Compound	Space group	Case	Theory	Remark	Volume per atom [A^3/atom]	measured
MgPbP₂	I4̄2d, #122	-	GAM	-	26.9	-
ordered In₁.₅Ga₀.₅S₂Te	Cm, #8	-	PBEsol	-	28.4	-
In2Ga3P4Sb	Cm	-	PET-MAD-S 1.6 (machine-learned potential)	-	23.8	-
Ga₃Se₂S	P3m1, #156	biaxially strained by +0.75% in the (0001) plane	rev-vdW-DF2	-	24.0	-
NaTiSe₄	P2₁/c, #14	biaxially strained by +3% in the (010) plane	PET-MAD-S 1.6 (machine-learned potential)	-	25.5	unstrained NaTiSe4 (P21/c): volume 23.86 Å³/atom (diffraction)
Ag3TeSe3Br	R3m	-	PET-OMat-S (machine-learned potential)	-	29.6	-
GeSi₆C₃	R3m, #160	at 1.5 gigapascals	rev-vdW-DF2	-	13.9	-
Rb₂Li₂ZrSe₄	C222, #21	-	CAM-B3LYP	-	31.0	-
Pb₄SnS₃Te₂	R3m, #160	-	r²SCAN+rVV10	-	28.8	-
Ti2TaSiGe5	C2	-	PBEsol	-	15.3	-
CsInI3	R-3	+1.5% biaxial strain in the (0001) plane	r2SCAN	-	46.7	-
TaW₅Mo	Fmm2, #42	-	GAM	-	16.2	-
KMn₂H₇	Cmmm, #65	-	r2SCAN	-	9.4	-
ordered In₀.₆Ga₀.₄P₀.₄As₀.₆	Imm2, #44	biaxially strained by -2.4% in the (010) plane	HSE06	-	24.2	-
LiAgF2	Pmma	-	vdW-DF3-opt2	-	13.3	-
PbGe₂SSe₂	Imm2, #44	at 2 gigapascals	PBEsol	-	22.5	-
Al4As3Sb	I212121	-	HSE06	-	24.3	-
HgInAsSe	R3m, #160	-	PBEsol	-	28.6	-
SrMg5	P6/mmm	-	r2SCAN	-	27.9	-
LuNb₂Al₄	I4/mmm, #139	biaxially strained by +2% in the (001) plane	PET-MAD-S 1.6 (machine-learned potential)	-	18.5	-
C₆H₄BrAsO₂	P1, #1	at 2 gigapascals	rVV10	-	12.0	-
FeCo3Pt2Ni2	P-4m2	at 4 GPa	PBEsol	-	11.6	-
TiCo₃Al₂	P4/mmm, #123	-	r2SCAN	doubtful	12.0	-
TaSiC₂	Pmm2, #25	-	rev-vdW-DF2	-	11.6	-